Simulation summary

We ran DFT (PBE) on monoclinic ZrHfCo4Si4 [C2/m, #12] (+0.75% uniaxial strain along [001]) and found that its lattice constant a is 10.36 Å, its lattice constant b is 3.732 Å, its lattice constant c is 7.537 Å, its density is 7.562 g/cm³, its mean distance to the nearest neighbour is 2.375 Å and its shortest distance from Si to its first shell of neighbours is 2.241 Å.
When cubic AlCuNi [F-43m, #216] is calculated with PET-OMat-S (machine-learned potential), the lowest optical phonon at the zone centre (negative if imaginary) is 200.8 cm⁻¹.
When Ta3SbO10 [Pmm2] is calculated with DFT (PBE) (remark: doubtful: it includes the strain energy of another functional's geometry), the formation energy is -2.42 eV/atom.
When orthorhombic TiHfSn2O6 [Pmm2, #25] is calculated with MACE-MPA-0 (machine-learned potential), the formation energy is -2.55 eV/atom.
When trigonal NbTe [P-3m1, #164] is calculated with rVV10, the volume is 23.7 Å³/atom.
We ran DFT (PBEsol) on orthorhombic Zr3N2O3 [Cmc2_1, #36] and found that its mean electron effective mass is 1.17 m_e.
When trigonal MoTaSTe3 [P3m1, #156] (-1.2% uniaxial strain along [1-100]) is calculated with rev-vdW-DF2, the density of states within about 0.2 eV of the Fermi level is 0.616 states/eV per atom, the energy relative to the unstrained cell is 1.445 meV/atom and the uniaxial stress, positive in tension is -1.505 GPa.
When orthorhombic SiC [Amm2, #38] (+2% biaxial strain in the (001) plane) is calculated with PET-OMAD-S (machine-learned potential), the lowest optical phonon at the zone centre (negative if imaginary) is 176.0 cm⁻¹.
Measurements on unstrained Sn2Ni3S2 (R-3m) find a volume of 16.19 Å³/atom (diffraction). When shandite Sn2Ni3S2 (-1% biaxial strain in the (10-10) plane) is calculated with PET-OMat-S (machine-learned potential), the volume is 16.5 Å³/atom.
When monoclinic SnGe7S2Se6 [Pm, #6] (-1.6% biaxial strain in the (001) plane) is calculated with DFT (PBEsol), the theoretical smallest direct gap is 0.602 eV.
When HfZrO4 [P-4m2] (+1.6% biaxial strain in the (001) plane, other dimensions held) is calculated with HSE06@PBE, the theoretical band gap is 6.00 eV.
We ran r2SCAN+rVV10 on orthorhombic NbBiSn2O6 [Pmm2, #25] and found that its theoretical smallest direct gap is 2.048 eV.
We ran PBEsol+U on rhombohedral AlIn3Zn2O8 [R-3m, #166] and found that its mean electron effective mass is 0.22 m_e.
When orthorhombic NbNaO3 [Amm2, #38] (-3% uniaxial strain along [010]) is calculated with GLLB-SC, the mean electron effective mass is 0.61 m_e.
When trigonal Ga6P2As3Sb [P3m1, #156] is calculated with DFT-LDA, the volume is 18.3 Å³/atom.
When Zr2Co2PSb [R3m] (at 4.5 GPa) is calculated with mBJ, the theoretical band gap is 1.09 eV.
When TaV3O8 [Cmmm] (+1.6% biaxial strain in the (100) plane, other dimensions held) is calculated with DFT (PBE), the net magnetic moment is 0.33 μB/atom.
When monoclinic Al3Sc2YN6 [Cm, #8] is calculated with MACE-MPA-0 (machine-learned potential) (remark: without LO-TO splitting), the highest zone-center phonon frequency is 649 cm-1.
When GeBiSb3S7 [P3m1] (at 0.5 GPa) is calculated with PBE0@PBE, the theoretical smallest direct gap is 1.317 eV.
We ran DFT (PBE) on half-Heusler PtTiGe and found that its lowest optical phonon at the zone centre (negative if imaginary) is 192.3 cm⁻¹.
We ran PW91 on tetragonal HfGeO4 [P-42_1m, #113] (+2.4% biaxial strain in the (001) plane, other dimensions held) and found that its mean electron effective mass is 0.38 m_e.
We ran HSE06@PBE on tetragonal Hf2CaBaO6 [I-42m, #121] (at 1.5 GPa) and found that its theoretical band gap is 5.96 eV.
We ran DFT (PBEsol) on tetragonal HfTa2C3 [I4/mmm, #139] (on the lattice of Ta2NbC3) and found that its resistivity times mean free path, ρλ (along c) is 8.524 10⁻¹⁶ Ω m².
When monoclinic SnNi6O8 [Cc, #9] is calculated with PBE+U, the volume is 18.4 Å³/atom.